Simulation summary

SbGaAl2N4 (space group P-42m) was studied in LDA, where its theoretical band gap equals 0.00 eV.

Within GGA-PBE, MgYAuSn (space group F-43m) is found to have a theoretical band gap of 0.00 eV.

A sheet of Pb3GeSSe2Te (+1.5% uniaxial strain along a shortest lattice vector) was studied in LDA (VWN), where its theoretical band gap equals 0.87 eV.

In3AlP2As2 (space group R3m) (+0.75% uniaxial strain along [1-100]) was studied in GGA-PBE, where its theoretical band gap equals 0.28 eV.

rutile-type tungsten dioxide was studied in HSE03, where its theoretical band gap equals 0.00 eV.

Within WC, GaAlO3 (space group I4/mcm) is found to have a theoretical band gap of 0.49 eV. As measured, GaAlO3 (alloy, R-3c) has a band gap of 6.45 eV (film, XPS energy-loss onset).

TiNbGe2Si2 (space group C2) (+0.75% shear strain between [100] and [010]) was studied in GGA-PBE, where its theoretical band gap equals 0.00 eV.

alpha-quartz SiO2 (space group P3221) (+2.4% biaxial strain in the (10-10) plane) was studied in vdW-DF-cx, where its theoretical band gap equals 5.66 eV. As measured, unstrained SiO2 (quartz, P3121) has a band gap of 9.0 eV (approximate).

Within rev-vdW-DF2, Ca2BVO6 (space group R3) is found to have a theoretical band gap of 2.86 eV.

ScCdInO4 (space group R3m) was studied in HSE, where its theoretical band gap equals 2.69 eV.

fluorite zirconium dioxide was studied in HSE, where its theoretical band gap equals 4.97 eV. Experiment gives it a band gap of 5.8 eV (cubic fluorite, indirect).

Within GGA-PBE, CuAu-ordered Ga2SbAs (+2.25% biaxial strain in the (100) plane) is found to have a theoretical band gap of 0.00 eV. Measurements on unstrained GaAs0.5Sb0.5 (alloy, F-43m) find a band gap of 0.81 eV.

WMo2S6 (space group Cm) (+0.75% uniaxial strain along [010]) was studied in GFN1-xTB (tight binding) (remark: doubtful: it relaxed to a cell whose proportions differ from the given one's by over 8%), where its theoretical band gap equals 1.25 eV.

MgAg5P (space group P4/mmm) was studied in GGA-PBEsol, where its theoretical band gap equals 0.00 eV.

Within GW (G₀W₀@PBEsol), InGaAl2Se6 (space group R3) (+1% uniaxial strain along [11-20]) (remark: doubtful: the step to a band edge, which was taken from another method's bands, may not hold here) is found to have a theoretical band gap of 0.79 eV.

Si6Ge5Sn (space group P3m1) (-1% uniaxial strain along [0001]) was studied in rev-vdW-DF2, where its theoretical band gap equals 0.00 eV.